Crystal  Space group  System  Method  Remark  Computed band gap Eg [eV]  experiment
Mg2ZnO3  P21/m  -  PBE0@PBE  -  5.68  -
BN  P-6m2, no. 187  2D form, layer count 4  GLLB-SC  -  7.29  BN (P-6m2): optical gap = 6.1 eV (film, 1 layer, 10 K, deep-UV reflectance and photoluminescence)
LuInGaAlO6  Cm, no. 8  -  PBE+D3(BJ)  -  2.27  -
CoTe  P6_3/mmc, no. 194  -  GGA-PBEsol  -  0.00  -
VO2  -  (001) slab, approx. thickness 7 Å, Nb instead of the outermost V  GGA-PBE  -  0.00  -
ZnSiO3(100)  C2/m, no. 12  film thickness 11.8 Å  HSE06@PBE  -  3.31  -
Cd5MgS5Se  P31m  (10-10) surface, 18.6 Å film  HSE06@PBE  -  2.51  -
SiGeN2O  P21  (100) surface, 9.7 Å film  HSE06@PBE  -  4.14  -
RuWO5  Pm, no. 6  -  revPBE  -  0.00  -
MgLa2TiO6(010)  P2_1/c, no. 14  film thickness 11.3 Å  DFT-LDA  -  2.89  -
InGaSSe  R3m, no. 160  2D form, layer count 3  PBE0@PBE  -  2.17  -
alpha-LiAlO2(11-20)  R-3m, no. 166  film thickness 7.1 Å  r²SCAN  -  3.90  -
Ge3Si3P4As2  Cm, no. 8  -  HSE06@PBE  -  0.82  -
SnPbSi4C5Ge  Pm  -  GGA-PBE  -  0.00  -
Fe6SSe5  Pm, no. 6  -  DFT-LDA  -  0.00  -
SbBr3  C2/m, no. 12  2D form, layer number N = 1  HSE06@PBE  -  3.21  -
Ce2O2Te(101)  I4/mmm, no. 139  film thickness 3.9 Å  PBE+D3(BJ)  -  0.00  Ce2O2Te (I4/mmm): optical gap = 2.1 eV (roughly, at an unstated temperature, from a diffuse-reflectance Tauc plot, on a powder)
KBiO3  R-3c, no. 167  -  HSE06@PBE  -  0.46  KBiO3 (phase not stated): band gap = 2.04 eV
NiPd(11-20)  R-3m, no. 166  film thickness 7.9 Å  GGA-PBE  -  0.00  -
phenacite-type Ge3N4(0001)  -  film thickness 4.7 Å  HSE06@PBE  -  1.35  -
BiRuO3  R3c  -  DFT-LDA  -  0.00  -
Zr3Se2S4  P-1, no. 2  2D form, layer number N = 1  HSE06@PBE  -  1.92  -
Sr2PH  P3m1, no. 156  -  HSE  -  2.20  -
BiSbTe3  P2/m, no. 10  -  vdW-DF-cx  doubtful: the gap is so narrow that the bands may be crossed or inverted  0.04  -
MnIrGe2  P6/mmm, no. 191  -  r²SCAN  -  0.00  -
ordered Hf0.5Zr0.5N(010)  C2/m, no. 12  film thickness 8.0 Å  GGA-PBE  -  0.00  -
BaClBr(100)  P4/nmm, no. 129  film thickness 9.9 Å  PBE0@PBE  -  6.60  -
ZrTi2N3(10-10)  P-3m1, no. 164  film thickness 10.6 Å  r2SCAN+rVV10  -  0.00  -
Al3PAs2(11-20)  P3m1, no. 156  film thickness 8.0 Å  r²SCAN  -  1.59  -
YSc2InN4  R3m, no. 160  -  GGA-PBEsol  -  0.68  -
Li4GeO4  Cmcm, no. 63  -  DFT-LDA  -  4.02  -
ZrSiC2(10-10)  P6_3mc, no. 186  film thickness 14.2 Å  HSE06@PBE  -  0.69  -